Simulation summary

We ran r2SCAN meta-GGA on Sb4AlP5 (#160) (remark: doubtful: the gap is so narrow that the bands may be inverted) and found that its electron effective mass is 0.44 m0.

When MoCo4Ni3 (P-4m2) is calculated with MACE-MPA-0 (machine-learned potential), the isotropic shear modulus μ (Hill approximation) is 113.7 GPa, the VRH Young's modulus is 290.0 GPa, the elastic stiffness c11 is 323.2 GPa, the elastic stiffness c12 is 162.8 GPa, the elastic stiffness c13 is 159.2 GPa and the elastic stiffness c33 is 324.5 GPa.

We ran r2SCAN meta-GGA on LiBiHf2O6 (#225) (remark: doubtful) and found that its electron effective mass is 0.27 m0.

When vacancy-ordered double perovskite caesium hexachloroplatinate (#225) is calculated with HSE06@PBE, the calculated smallest direct gap is 3.377 eV. Experiment gives Cs2PtCl6 (Fm-3m) an optical gap of 2.16 eV (powder).

When Cd7HgS8 (#8) ((010) in-plane biaxial strain of +2%, no out-of-plane cell relaxation) is calculated with Stillinger-Weber (force field), the total energy per atom referenced to zero strain is 9.077 meV/atom and the average of the two in-plane principal stresses (tension taken as positive) is 2.829 GPa.

When ScInO2Se (P2/m) (at 5 GPa) is calculated with AM05, the calculated band gap is 0.00 eV.

We ran MS2 on ScBi2AlO6 (#146) and found that its electron effective mass is 1.10 m0.

When In3AlP2As2 (#25) (-3% isotropic strain within the (001) plane) is calculated with GGA-PBE, the largest In–ligand distance in the first coordination shell is 2.629 angstrom and the strain perpendicular to the (001) plane is 3.057 %.

When Tl2InGaF6 (Fm-3m) is calculated with GGA-PBE (remark: doubtful: it includes the strain energy of another functional's geometry), the heat of formation is -2.16 eV per atom.

When Sc4InAlN6 (C2/m) (+1% uniaxial strain along [001]) is calculated with GGA-PBE, the cell volume per atom is 11.3 Å³/atom.

When β-Si3N4 (P63/m) (started as P63/m) is calculated with GGA-PBEsol, the cell length a is 7.625 angstrom, the c lattice constant is 2.910 angstrom, the density is 3.179 g/cm3, the mean NN distance is 1.736 angstrom and the minimum pair distance r_min around Si sites is 1.733 angstrom. In experiments on it, a = 7.61, c = 2.92 Å (β) and the density is 3200 kg/m³, or 3.2 g/cm³ (β).

We ran MACE-MPA-0 (machine-learned potential) on Pb2SSe (#99) (remark: doubtful: it includes the strain energy of another functional's geometry) and found that its heat of formation is -0.55 eV per atom.

We ran SevenNet-0+D3(BJ) (machine-learned potential) on Sc2Sb2Se3Te3 (#8) and found that its cell volume per atom is 27.5 Å³/atom.

When ZrSnSe4 (#82) (+4.5% isotropic strain within the (110) plane) is calculated with GGA-PBEsol, the cell volume per atom is 31.9 Å³/atom.

When aluminum arsenide (AlAs) (#225) (same cell size and shape as AlP) is calculated with revPBE+D3(BJ), the DOS within ~0.2 eV of EF is 0.295 states/eV per atom and the avg. Fermi velocity vF is 8.029 10⁵ m/s.

When a 2D sheet of Sc2SeTe2 is calculated with WC, the directional harmonic mean hole mass ⟨1/mh*⟩⁻¹ is 0.174 m0.

We ran MACE-MPA-0 (machine-learned potential) on Cd2AsBr (#160) and found that its heat of formation is -0.39 eV per atom.

When VNbO4 (#65) (+3.6% isotropic strain within the (001) plane) is calculated with r2SCAN meta-GGA, the net magnetic moment μ is 0.30 Bohr magnetons per atom.

When TaZrCN (#123) is calculated with PET-OMat-S (machine-learned potential), the minimum optical phonon frequency ω_min at the Γ point (imaginary modes negative) is 171.9 cm⁻¹.

We ran SevenNet-l3i5 (machine-learned potential) on L12 PtCu3 and found that its heat of formation is -0.17 eV per atom. When it is measured, the formation enthalpy is -43.2 kJ/mol, or -0.112 eV per atom.

We ran GGA-PBEsol on MgGa3 (#221) and found that its cell volume per atom is 17.9 Å³/atom.

When aluminium arsenate (AlAsO4) (#154) is calculated with GGA-PBEsol, the isotropic shear modulus μ (Hill approximation) is 24.00 GPa, the VRH Young's modulus is 56.91 GPa, the elastic stiffness c11 is 49.91 GPa, the elastic stiffness c12 is 14.76 GPa and the elastic stiffness c13 is 16.59 GPa.

We ran GGA-PBE on Mg3SnO (Pm-3m) and found that its incompressibility is 70 GPa.

When K2AgSbS4 (#70) is calculated with r2SCAN meta-GGA, the density is 3.123 g/cm3, the mean NN distance is 2.626 angstrom, the cell length a is 6.390 angstrom, the lattice parameter b is 13.45 angstrom, the c lattice constant is 21.58 angstrom and the avg. NN distance at the Sb site (4 neighbors) is 2.349 angstrom.